Within AM05, Sr₂Hf₂Pb₂Bi (Cc, No. 9) is found to have an average volume per atom of 29.6 Å^3/atom.
Within PET-OMat-S (machine-learned potential), Co₂NiPt₂CuAl₆ (Pmm2, No. 25) is found to have an average volume per atom of 13.1 Å^3/atom.
Cd2P3I (C2/c) was studied in DFT (PBEsol), where its average volume per atom equals 23.4 Å^3/atom. Measurements on Cd2P3I (Cc) find a volume of 23.74 Å³/atom (diffraction).
Fe₃NiAu₄ (P2/m, No. 10) was studied in DFT-LDA, where its average volume per atom equals 13.8 Å^3/atom.
orthorhombic PtSi (Pnma) was studied in SevenNet-l3i5 (machine-learned potential), where its average volume per atom equals 15.4 Å^3/atom. Experimentally, it has a volume of 14.95 Å³/atom (diffraction).
ScInN₂ (P4/mmm, No. 123) was studied in r2SCAN meta-GGA, where its average volume per atom equals 12.0 Å^3/atom.
Ta₅Sb₄ (I4/m, No. 87) was studied in DFT (PBEsol), where its average volume per atom equals 20.5 Å^3/atom. When Ta5Sb4 (I4/m) is measured, the volume is 20.62 Å³/atom (293 K, diffraction).
MgZn₂O₃ (Cm, No. 8) was studied in DFT (PBE), where its average volume per atom equals 12.3 Å^3/atom.